Formula & Space group & Case & Functional & Remark & Result & experimental value \\
\hline
fluorite calcium difluoride & - & - & PBE & without LO-TO splitting & highest zone-center phonon frequency 310 cm-1 & highest zone-centre phonon 323 cm⁻¹ (fluorite, single crystal, 300 K, Raman spectroscopy) \\
intermetallic Co$_4$Cu & Cm, #8 & -2% uniaxial strain along [100] & PBEsol & - & volume 10 Å³/atom & - \\
intermetallic MnAu & Pm$\bar{3}$m, #221 & - & CHGNet 0.3.0 (machine-learned potential) & not the ground state & volume 17 Å³/atom & - \\
In2SeS & - & sheet, +4% uniaxial strain in its plane, at right angles to a shortest lattice vector, other dimensions held & PBEsol+D3 & - & computed band gap 1.5 eV & - \\
AgGaHf$_2$O$_6$ (silver gallium hafnium oxide) & P4/mmm, #123 & - & PBEsol & - & volume 13 Å³/atom & - \\
Sn$_3$PtS$_8$ (tin platinum sulfide) & - & atomically thin sheet & r2SCAN & - & computed smallest direct gap 1.950 eV & - \\
CdZn$_3$S$_4$ (cadmium zinc sulfide) & P$\bar{4}$3m, #215 & - & PBEsol & - & computed smallest direct gap 1.720 eV & Cd0.25Zn0.75S (alloy, P63mc): band gap 3.2 eV (film, optical absorption) \\
Ga$_2$PAs & Cm, #8 & - & r2SCAN & - & mean electron effective mass 0.11 m_e & - \\